According to DFT (PBEsol), Zn$_6$SSe$_2$Te$_3$ (Pm) (+3% equibiaxial strain in (001)) has an average volume per atom of 25.5 A^3/atom.
According to DFT (PBEsol), Ti3Nb3Ge4 (Amm2) has an average volume per atom of 15.9 A^3/atom.
According to HSE12, CdAlSbTe (R3m) has an average volume per atom of 31.8 A^3/atom.
At the DFT (PBEsol) level, cadmium zinc tin oxide (CdZnSnO$_4$) (Pmma) shows an average volume per atom of 12.9 A^3/atom.
According to PET-OMAD-S (machine-learned potential), the Sr-Ir compound Sr$_2$Ir (I4/mcm) has an average volume per atom of 28.5 A^3/atom.
At the DFT (PBEsol) level, barium yttrium manganese oxide (BaYMn$_2$O$_6$) (P4/mmm) shows an average volume per atom of 11.2 A^3/atom. As measured, BaYMn2O6 (P2) has a volume of 11.58 Å³/atom (diffraction).
At the DFT (r2SCAN) level, Ir4NiCu5 (P3m1) shows an average volume per atom of 12.8 A^3/atom.
According to DFT (r2SCAN), Pb$_3$CdSSe$_3$ (P4mm) (-0.5% equibiaxial strain in (001)) has an average volume per atom of 27.1 A^3/atom.
At the DFT (r2SCAN) level, the Ti-Nb-Ir compound Ti$_5$NbIr$_6$ (Immm) shows an average volume per atom of 15.0 A^3/atom.
At the DFT (r2SCAN) level, L1₁-ordered PtCu shows an average volume per atom of 13.6 A^3/atom.
At the DFT (PBEsol) level, ordered Al$_{1.25}$Ga$_{0.75}$NAs (Cm) shows an average volume per atom of 16.5 A^3/atom.
At the DFT (r2SCAN) level, ordered Ga$_{0.375}$Al$_{0.625}$P$_{0.875}$As$_{0.125}$ (R3m) shows an average volume per atom of 20.7 A^3/atom.
According to DFT (r2SCAN), TaNi7 (C2/m) (no spin) has an average volume per atom of 11.2 A^3/atom.
According to DFT (LDA), Cr3Pt (Pm-3m) has an average volume per atom of 12.0 A^3/atom. When Cr3Pt (Pm-3n) is measured, the volume is 13.08 Å³/atom (diffraction).
According to DFT (PBEsol), cesium nickel rhodium sulfide (Cs$_2$NiRhS$_4$) (P2/c) has an average volume per atom of 21.2 A^3/atom.
At the DFT (r2SCAN) level, the Nb-Au compound Nb$_3$Au$_2$ (I4/mmm) (+1.5% axial strain in the [001] direction) shows an average volume per atom of 17.8 A^3/atom. In the lab, unstrained Nb3Au2 (I4/mmm) shows a volume of 17.34 Å³/atom (diffraction).